DFT results

Crystal; Space group; System; lab value; Theory; Remark; Result
L12 TiPt₃; Pm3̄m; +2% uniaxial strain parallel to [111]; unstrained TiPt3 (Pm-3m): volume 14.80 Å³/atom (diffraction); PET-OMat-S (machine-learned potential); -; cell volume per atom 15.5 Å^3/atom
LN-type zinc tin trioxide; -; (112̄0) in-plane biaxial strain of +3%; unstrained ZnSnO3 (R3c): band gap 3.4 eV; HSE06; -; theoretical Eg (direct) 2.726 eV
ZnSnAsSb; R3m; -; -; PET-OMat-S (machine-learned potential); without LO-TO splitting; highest optical phonon frequency at Γ 215 cm-1
TiCoAl₂; P4/mmm; -; -; r²SCAN; -; "basal-plane ρe-ph at 300 K 14.43 μΩ cm; phonon-limited resistivity along the c axis at 300 K 15.75 μΩ cm; electron-phonon coupling constant λ 0.258; average distance an electron travels between collisions at 300 K 7.557 nm"
In₅GaN₅As; P3m1; -; -; r²SCAN; -; cell volume per atom 16.6 Å^3/atom
KGaGeS₄; I4̄; -; -; r²SCAN; -; CBM effective mass 0.54 m0
Ta3WN4; P-6m2; -; -; HSE06; -; cell volume per atom 10.5 Å^3/atom
LaAlPAs; P4̄m2; -; -; PET-OMAD-S (machine-learned potential); -; frequency of the lowest Γ-point optical mode (negative values denote imaginary frequencies) -59.56 cm-1
Nb2TeSe3; P3m1; -; -; BEEF-vdW; -; density of states within about 0.2 eV of the Fermi energy 0.998 states/eV per atom
ScNi4Au; F-43m; +3.6% uniaxial strain along [111]; -; PBEsol; -; "density of states within about 0.2 eV of the Fermi energy 1.087 states/eV per atom; strain energy 11.70 meV atom⁻¹; uniaxial tensile stress (negative in compression) 8.071 GPa"
BaAgSeF; P4/nmm; +2% uniaxial strain parallel to [100]; -; PET-OMAD-S+D3(BJ) (machine-learned potential); -; "strain energy 1.801 meV atom⁻¹; uniaxial tensile stress (negative in compression) 1.428 GPa"
zinc dibromide; P3̄m1; -; ZnBr2 (I41/acd): volume 29.42 Å³/atom (diffraction); LDA; -; cell volume per atom 23.5 Å^3/atom
ZrTi₂Se₆; R3̄; -; -; GFN1-xTB (tight binding); doubtful: it relaxed to a cell whose proportions differ from the given one's by over 8%; theoretical VBM–CBM gap 0.00 eV
CuZrSe₂; P3̄m1; fixed LiZrSe₂ cell; -; optB88-vdW; -; "density of states within about 0.2 eV of the Fermi energy 0.463 states/eV per atom; ⟨vF⟩ 4.525 10⁵ m/s"
Ti₆GeSi; P6̄m2; -; -; r2SCAN+SOC; -; cell volume per atom 15.7 Å^3/atom
NaLi2Sb; R3m; -; -; PBEsol; doubtful; frequency of the lowest Γ-point optical mode (negative values denote imaginary frequencies) 108.6 cm-1
Ti3InN; Pm-3m; -; a = 4.19 Å (perovskite), density 6.15 g/cm³ (cubic, X-ray density); r²SCAN; -; "unit-cell parameter a 4.181 Å; ρ 6.190 g/cm³; mean nearest-neighbour (NN) spacing 2.264 Å; minimum first-shell distance around In 2.956 Å; longest In bond length in the first coordination shell 2.956 Å"
In₃AuAs₄; I4̄2m; -; -; PET-OMAD-S (machine-learned potential); -; cell volume per atom 27.1 Å^3/atom
ScInBiO₂; I4mm; (001) in-plane biaxial strain of +2.4%; -; revTPSS; -; density of states within about 0.2 eV of the Fermi energy 0.223 states/eV per atom
TiGaN2; R3m; -; -; r²SCAN; -; "ρ 5.145 g/cm³; mean nearest-neighbour (NN) spacing 1.957 Å; unit-cell parameter a 3.201 Å; cell length c 31.78 Å; ⟨d⟩ from the Ti site to its 4 NNs 1.985 Å"
CsBa₂TlI₆; R3; -; -; PBEsol; -; compression modulus 12 GPa
K₆O₂S; P3̄1m; at 3 GPa; -; SG4; -; cell volume per atom 26.5 Å^3/atom
MgRuCoSi; F4̄3m; -; -; SCAN; -; E_f -0.37 eV atom⁻¹
open-framework elemental silicon (Si24); -; under uniaxial strain of +1.6% in the [010] direction, other dimensions fixed; unstrained Si (diamond cubic, Fd-3m): highest zone-centre phonon 520.4 cm⁻¹ (Raman spectroscopy); SevenNet-l3i5 (machine-learned potential); without LO-TO splitting; highest optical phonon frequency at Γ 421 cm-1